Computed values

Formula	Space group	System	Functional	Remark	Result	experiment
10^19.55 cm⁻³ B-doped silicon grown at a temperature of 650 °C	-	-	VASP (PBEsol)	-	log10 of the holes per cm³ 19.55; acceptor level 0.0263 eV; log10 of the solubility per cm³ 18.98; supersaturation 0.130 eV	-
Nb4B8H	Cm	no spin	r2SCAN meta-GGA	-	volume 8.7 Å³/atom	-
Si: the Si(001) surface with 2 Ge, 1 Si and 2 H added, structure 90f02a	-	-	our DFT code (PBEsol)	-	energy from the start -1.79 eV	-
lead thorium fluoride PbThF8	P-1, triclinic	-	r2SCAN meta-GGA	-	net magnetic moment 0.00 μB/atom	-
γ′-Co3W	-	-	DFT (PBE)	-	net magnetic moment 0.19 μB/atom	-
dysprosium nickel beryllium silicide DyNi2BeSi	P4/nmm, tetragonal	-	r2SCAN meta-GGA	4f levels left out	calculated band gap 0.00 eV	-
NaVO3·H2O	Pna21	-	r2SCAN meta-GGA	-	density 2.59 g/cm³; energy above competing phases 37 meV/atom; cohesive energy 4.64 eV/atom	-
BaZrN2	P4/nmm	-	r²SCAN+rVV10	-	calculated least direct gap 1.43 eV	smallest direct gap = 1.99 eV (298 K, diffuse reflectance)